Measurements on unstrained SrTe (Fm-3m) find a smallest direct gap of 3.6 eV (optical spectroscopy). According to DFT-PBE, rock-salt SrTe (Fm-3m) (+0.8% biaxial strain in the (001) plane) has a computed smallest direct gap of 2.849 eV.
At the DFT-HSE06 level, AlPb2TaO6 (Pmm2) shows a computed smallest direct gap of 2.570 eV.
According to rev-vdW-DF2, Sn4SSe2Te (Pm) has a computed smallest direct gap of 0.733 eV.
At the DFT-PBE level, Y$_3$Sc$_2$AlN$_6$ (P3m1, #156) (-2.4% uniaxial strain along [11-20]) shows a computed smallest direct gap of 0.843 eV.